Crystal	Symmetry	Functional	Remark	Result	expt.
Cs6TlTe2	Immm, #71	DFT-PBE	-	theoretical lowest direct bandgap 0.64 eV	-
defect chalcopyrite zinc indium telluride	-	DFT-HSE06	-	theoretical lowest direct bandgap 1.61 eV	smallest direct gap 1.87 eV (reflectivity)
RbTlPbO2	C2/m, #12	DFT-HSE06	-	theoretical lowest direct bandgap 2.30 eV	-
Li4CaCdO4	P-3m1, #164	DFT-HSE06	-	theoretical lowest direct bandgap 4.33 eV	-
ZnFe2Se4	I-4, #82	DFT-HSE06	-	theoretical lowest direct bandgap 1.99 eV; mass density 4.78 g/cm³	-
cubic barium difluoride	-	DFT-HSE06	-	theoretical lowest direct bandgap 8.88 eV	smallest direct gap 11.0 eV (far-UV reflectance)
CsB3O5	Fdd2	DFT-HSE06	-	theoretical lowest direct bandgap 6.54 eV	CsB3O5 (P212121): optical gap 7.42 eV (absorption edge)
CaThF6	P2_1/m, #11	DFT-HSE06	-	theoretical lowest direct bandgap 9.29 eV	-
M′-type samarium orthotantalate	-	DFT-HSE06	4f levels left out	theoretical lowest direct bandgap 6.18 eV	SmTaO4 (C2/c): optical gap 3.68 eV (diffuse reflectance)
PbMg(CO3)2	R-3	r2SCANh	-	theoretical lowest direct bandgap 5.81 eV; theoretical band gap with SOC 5.04 eV; mass density 5.05 g/cm³; ΔE vs. competing phases -2 meV per atom	-
TlPt2Se3	P-3m1, #164	DFT-HSE06	-	theoretical lowest direct bandgap 0.86 eV	-
SrFeBe2H8	P-3m1	DFT-HSE06	-	theoretical lowest direct bandgap 3.85 eV	-
CsVF6	Cmc21	DFT-HSE06	-	theoretical lowest direct bandgap 5.17 eV	-
Lu3Zn3Ge2TaO14	P321, #150	DFT-HSE06	-	theoretical lowest direct bandgap 5.19 eV; theoretical band gap with SOC 5.10 eV; mass density 7.38 g/cm³; ΔE vs. competing phases 78 meV per atom	-
VCl4 (vanadium(IV) chloride)	P-43m, #215	r2SCAN+rVV10	-	theoretical lowest direct bandgap 0.42 eV	-
Cs2AuBr	P4/mmm, #123	r2SCAN+rVV10	-	theoretical lowest direct bandgap 3.07 eV	-
Y2ZrO5	C2/c, #15	DFT-HSE06	-	theoretical lowest direct bandgap 4.87 eV	-
CsFe(CO3)2	R-3c, #167	DFT-r2SCAN	-	theoretical lowest direct bandgap 1.84 eV	-
NiMo2O7	C2, #5	r2SCAN+U	-	theoretical lowest direct bandgap 3.55 eV	-
monoclinic GaAlO3	C2/m, #12	DFT-r2SCAN	-	theoretical lowest direct bandgap 4.07 eV	GaAlO3 (alloy, R-3c): band gap 6.45 eV (film, XPS energy-loss onset)
BaMn2Sb2	I4/mmm, #139	DFT-HSE06	-	theoretical lowest direct bandgap 1.08 eV	band gap 0.41 eV (tetragonal ThCr2Si2-type, four-probe electrical resistivity)
antifluorite dipotassium telluride	-	r2SCAN0	-	theoretical lowest direct bandgap 3.85 eV; mass density 2.51 g/cm³; ΔE vs. competing phases -186 meV per atom	density 2.52 g/cm³ (fluorite, pycnometric)
ordered ZnSe0.5S0.5	P6_3mc, #186	DFT-HSE06	-	theoretical lowest direct bandgap 2.63 eV	-
BeCO3	Aem2	r2SCAN0	-	theoretical lowest direct bandgap 9.38 eV; mass density 2.26 g/cm³; ΔE vs. competing phases 11 meV per atom	-
RbSbS2	P-1, #2	DFT-HSE06	-	theoretical lowest direct bandgap 2.71 eV	-
BaCo2O4	Ama2, #40	r2SCAN+U	-	theoretical lowest direct bandgap 1.54 eV	-
LuBi3O4Se2	P4mm, #99	HSE06+D3	-	theoretical lowest direct bandgap 2.09 eV; mass density 9.90 g/cm³	-
Cr3TeBr7	P3m1	DFT-HSE06	-	theoretical lowest direct bandgap 2.39 eV	-
alpha-anhydrous cadmium sulfate	-	DFT-HSE06	-	theoretical lowest direct bandgap 5.69 eV	-
TlTmTe2	R-3m	r2SCAN+rVV10	4f levels left out	theoretical lowest direct bandgap 1.72 eV	-
Cs2NaAlBi2	Ibam	DFT-HSE06	-	theoretical lowest direct bandgap 1.25 eV	-
CoSbAs	P2_1/c, #14	DFT-HSE06	-	theoretical lowest direct bandgap 0.71 eV	-